cubic potassium tantalate (ε_biax = +1.6% in the (001) plane, all other strains zero) was studied in rSCAN, where its calculated lowest direct bandgap equals 2.786 eV. Experiment gives unstrained KTaO3 (Pm-3m) a smallest direct gap of 4.15 eV (295 K, spectroscopic ellipsometry).
Within PBE+D3, Cs2CuInBr6 (I4/mmm) (+1.5% biaxial strain in the (110) plane) is found to have a calculated lowest direct bandgap of 1.111 eV.
Within DFT (LDA), CaKCO3F (P-6m2) is found to have a calculated lowest direct bandgap of 4.100 eV.
B20 iron monosilicide was studied in hybrid DFT (HSE06) (remark: doubtful: the step to a band edge, which was taken from another method's bands, may not hold here), where its calculated lowest direct bandgap equals 1.414 eV. In experiments on FeSi (P213), the smallest direct gap is 0.07 eV (cubic FeSi (B20), single crystal, 7 K, spectroscopic ellipsometry).